NbRu2Ge [#225] by r2SCAN+SOC => V/N 14.6 Å3/atom
MgInAlSe4 [I-4], +1% biaxial strain in the (110) plane by GGA-PBEsol => V/N 27.0 Å3/atom
Rb2Na2HgAs2 [#166] by PET-MAD-S 1.6 (machine-learned potential) => V/N 35.9 Å3/atom
La2ZnGa3Al4 [#115] by AM05 => V/N 19.8 Å3/atom
Ni2Al [Cmc21] by HISS => V/N 11.5 Å3/atom
CaV2O4 [Fd-3m] by r2SCAN+rVV10 => V/N 11.8 Å3/atom; vs experiment: CaV2O4 (Pnma): volume = 10.54 Å³/atom (diffraction)
Mg2Sc2N2SO [#139] by GGA-PBEsol => V/N 12.2 Å3/atom
ordered ScNbSn0.5Ge0.5 [#74] by HISS+SOC => V/N 20.2 Å3/atom
AgCuCdSnSe4 [#82] by HSE => V/N 26.5 Å3/atom
ordered Mg0.5Zn0.5O [#65], +1.5% (001) biaxial strain by PET-OMAD-S (machine-learned potential) => V/N 12.6 Å3/atom
Sc2Ni2Si [#71], -0.75% (001) biaxial strain by HSE => V/N 15.1 Å3/atom
ordered Zn0.25Cd0.75O [#47] by MACE-MPA-0 (machine-learned potential) => V/N 12.8 Å3/atom
Sc2Se2Te [#71] by GAM => V/N 28.7 Å3/atom
RbAlO2 [#122] by HSE => V/N 15.6 Å3/atom; vs experiment: RbAlO2 (Fd-3m): volume = 15.47 Å³/atom (diffraction)
LuNbO4 [P4/nbm] by r2SCAN+D3(BJ) => V/N 11.6 Å3/atom
YPd2Al3 [#191] by PET-OMat-S (machine-learned potential) => V/N 17.7 Å3/atom
ordered In0.25Al0.75As0.25Sb0.75 [#160] by CAM-B3LYP+SOC => V/N 28.8 Å3/atom
CO [#62] by PBEsol+D4 (remark: doubtful: it relaxed to a cell whose proportions differ from the given one's by over 8%) => V/N 22.7 Å3/atom
HfNbMn2 [#123] by r²SCAN => V/N 14.9 Å3/atom
Ag2PbTe3 [#44] by HSE => V/N 34.7 Å3/atom
SrY2P [R-3m] by TPSS => V/N 33.4 Å3/atom
BaNiSn3 [#107], +1% (001) biaxial strain by vdW-DF-cx => V/N 25.3 Å3/atom
Ta4GaZnC2 [#187] by r2SCAN+D3(BJ)-ATM+SOC => V/N 14.1 Å3/atom
W2IrRu [#65] by OFR2 => V/N 14.7 Å3/atom